Calculated properties

## PdPtSe2 (#160), constrained to the PdPtTe2 lattice
rev-vdW-DF2 results
density of states within about 0.2 eV of the Fermi level: 0.638 states/eV per atom
mean Fermi velocity: 5.081 10⁵ m/s

## H2NiO2 (P-3m1), started as C2/m
r2SCAN+rVV10 results
elastic constant C44: 41.35 GPa
largest spin moment on one atom: 1.686 μB
energy relative to the P-3m1 structure: -0.02 meV/atom
Poisson's ratio (Hill average): 0.245
expt.: ordered moment = 2 μB (beta, brucite type, powder, for Ni, neutron diffraction)

## Zr3NbN4 (Cmmm), +2.25% shear strain between [001] and [010]
GGA-PBEsol results
remark: without LO-TO splitting
highest zone-center phonon: 541 cm-1

## ScInN2 (R-3m)
GGA-PBEsol results
density: 6.561 g/cm³
mean distance to the nearest neighbour: 2.264 Å
lattice constant a: 3.252 Å
lattice constant c: 15.57 Å
mean distance from the In site to its 6 nearest neighbours: 2.321 Å

## beta-LiAl (Fd-3m), at 8 GPa
PET-MAD-S 1.6 (machine-learned potential) results
volume: 13.8 Å³/atom

## SnSi3O8 (R3m), on the lattice of GeSi3O8
HSE results
computed band gap: 5.64 eV

## Sc5InAlN7 (Cm), -1.6% biaxial strain in the (001) plane
r²SCAN results
hole mass (harmonic mean over directions): 0.570 m_e
energy relative to the unstrained cell: 9.189 meV/atom
mean in-plane stress, positive in tension: -8.097 GPa

## CN2Ta2Ti (#187), constrained to the TiW2CN2 lattice
DFT-LDA results
density of states within about 0.2 eV of the Fermi level: 0.629 states/eV per atom
largest spin moment on one atom: 0.000 μB

## CdSc2Te4 (I-4)
PBE0 results
computed band gap: 2.97 eV

## Te (#221)
r²SCAN results
volume: 32.5 Å³/atom
expt.: Te (P3121): volume = 34.00 Å³/atom (diffraction)

## Ge3Si (#164)
Tersoff (force field) results
remark: without LO-TO splitting
highest zone-center phonon: 429 cm-1

## PbSeSnTe (#1)
GGA-PBE results
formation energy: -0.41 eV/atom

## delta-NNb, constrained to the HfN lattice
GGA-PBEsol results
elastic Debye temperature: 539.2 K
expt.: unstrained NNb (Fm-3m): Debye temperature = 363 K (calorimetric, heat capacity)

## CGeSnTi (#25), biaxially strained by +0.5% in the (001) plane
GGA-PBE results
computed band gap: 0.00 eV

## S2SeTeZn4 (#156)
PET-OMat-S (machine-learned potential) results
volume: 23.3 Å³/atom

## Ge9Si2Sn (#8)
GFN1-xTB (tight binding) results
volume: 24.4 Å³/atom

## NiSi2Zr (#26)
r²SCAN results
volume: 15.0 Å³/atom

## ZrTa4C5 (C2/m), +2.4% biaxial strain in the (001) plane
r²SCAN results
volume: 11.9 Å³/atom

## GeHfO8Si2 (#6)
PET-OMAD-S+D3(BJ) (machine-learned potential) results
bulk modulus: 261 GPa

## CuO2Zn (#156)
RPBE results
volume: 12.6 Å³/atom

## S2Se3Te3Zr4 (#156)
GGA-PBE results
remark: doubtful: it includes the strain energy of another functional's geometry
formation energy: -1.07 eV/atom

## HfS2, two-dimensional (2D) nanosheet, εyy = +3%, other strain components zero, y in-plane and ⊥ shortest lattice vector
GGA-PBE results
electron affinity: 5.07 eV

## Ag2ZnSnTe4 (I-42m), -4.5% uniaxial strain along [001], other dimensions held
GGA-PBEsol results
computed band gap: 0.00 eV

## CsCl-type CdGd (#221), constrained to the CaCd lattice
GGA-PBEsol results
mean distance to the nearest neighbour: 3.268 Å
mean distance from the Gd site to its 8 nearest neighbours: 3.268 Å